{"compound": "NbN", "space_group": "Fm-3m", "method": "r2SCAN", "V/N [Å^3/atom]": 10.7, "observed": "volume = 10.52 Å³/atom (diffraction)"}
{"compound": "LaPb2NbO6", "space_group": "Pmm2", "method": "HSEsol", "calculated Eg (direct) [eV]": 2.961}
{"compound": "hafnium mononitride (HfN)", "space_group": "P63mc, #186", "system": "under an applied pressure of 5 GPa", "method": "r2SCAN", "mean density of states in a window of roughly ±0.2 eV centred on EF [states/eV per atom]": 0.632}
{"compound": "1:2 ordered perovskite barium magnesium niobium oxide", "system": "uniaxial strain ε = -1.2% along [0001]", "method": "r2SCAN", "calculated Eg (direct) [eV]": 3.445}
{"compound": "zinc-blende Sn0.5Ge0.5", "method": "r2SCAN+rVV10", "enthalpy of formation [eV/atom]": 0.03}
{"compound": "zinc-blende SiGe", "space_group": "F-43m", "method": "HSEsol", "calculated Eg (direct) [eV]": 2.456}
{"compound": "cubic perovskite cesium lead tribromide", "system": "under uniaxial strain of +2% in the [110] direction, other dimensions fixed", "method": "CHGNet 0.3.0 (machine-learned potential)", "total energy per atom referenced to zero strain [meV atom⁻¹]": 1.097, "tension-positive uniaxial stress [GPa]": 0.389}
{"compound": "TaTi2VO8", "space_group": "Cm", "method": "r2SCAN+rVV10", "remark": "doubtful: it includes the strain energy of another functional's geometry", "enthalpy of formation [eV/atom]": -3.16}
{"compound": "H4Pb2CuO4Cl2", "space_group": "P4mm", "system": "+1% biaxial strain in the (001) plane", "method": "CHGNet 0.3.0 (machine-learned potential)", "V/N [Å^3/atom]": 15.4, "observed": "unstrained H4Pb2CuO4Cl2 (P4mm): volume = 14.63 Å³/atom (diffraction)"}
{"compound": "RuCo", "space_group": "Pm, #6", "method": "SevenNet-l3i5 (machine-learned potential)", "compression modulus [GPa]": 220}
{"compound": "Co3Cu3Sb2", "space_group": "P-4m2", "method": "MACE-MPA-0 (machine-learned potential)", "V/N [Å^3/atom]": 13.5}
{"compound": "cubic zirconium mononitride", "system": "uniaxial strain ε = -1.6% along [110]", "method": "PBEsol", "mean density of states in a window of roughly ±0.2 eV centred on EF [states/eV per atom]": 0.321, "mean Fermi speed [10⁵ m/s]": 10.31, "total energy per atom referenced to zero strain [meV atom⁻¹]": 3.086, "tension-positive uniaxial stress [GPa]": -5.434}